MgFeB4 (space group P6/mmm), In substituting for Mg, 1 in 4
functional: PBE
average DOS within approximately ±0.4 eV of the Fermi level: 0.424 states/eV per atom
DOS spin polarization near EF: -18.38 %
total spin magnetic moment of the cell: 10.2 μ_B
maximum local spin moment: 2.284 μ_B

MoGeSi (space group Cmmm), (010) surface, 12.1 Å film
functional: PBEsol
workfunction: 4.4 eV

C (space group No. 141), with -1% equibiaxial strain applied parallel to (001)
functional: PBE
calculated max. energy gap near EF: 4.024 eV
calculated E_LUMO − E_HOMO: 4.024 eV
measured: unstrained C (phase not stated): band gap = 5.4 eV

(11-20)-oriented CGe2Sn3 surface (space group No. 156), 8.1 Å thin film
functional: PBEsol
mean distance to the closest neighbouring atom: 2.401 angstrom
height difference between the highest and lowest nuclei in the film: 7.353 angstrom
shortest interatomic distance: 2.098 angstrom

Ag (space group No. 225)
functional: PBE
volume: 18 A^3/atom
measured: volume = 17.06 Å³/atom (diffraction)

CLi2OS2 (space group No. 9)
functional: PBEsol
mass per unit volume: 1.977 g/cc
mean distance to the closest neighbouring atom: 1.674 angstrom
a-axis lattice constant: 9.478 angstrom
lattice parameter b: 5.929 angstrom
c-axis lattice parameter: 6.849 angstrom
lattice parameter β (conventional cell): 112.3 °

KSnAs, (10-10) film, about 7 Å thick
functional: PBE0@PBE
E_vac − E_VBM: 3.8 eV

HfPdSi (space group Pnma), (010) surface, 9.7 Å film
functional: SCAN
workfunction: 4.5 eV

Li (space group No. 166), neutral native Li interstitial (Li_i), 36-atom supercell at +2% equibiaxial strain parallel to (111), pure elements as reservoirs
functional: PET-OMAD-S (machine-learned potential)
energy of formation: 0.7 eV

alpha-cristobalite-like CO2 (space group P41212), (100) surface, 6.1 Å film
functional: LDA
electron affinity (EA): 4.8 eV

TaSnSe4 (space group P-3m1), As substituting for Se (next to 3 Ta), 25% As
functional: optB88-vdW
average DOS within approximately ±0.4 eV of the Fermi level: 0.294 states/eV per atom

(001)-oriented FeB-type BMn surface (space group No. 62), 6.2 Å thin film
functional: PBE
mean distance to the closest neighbouring atom: 1.927 angstrom
height difference between the highest and lowest nuclei in the film: 4.976 angstrom
shortest interatomic distance: 1.705 angstrom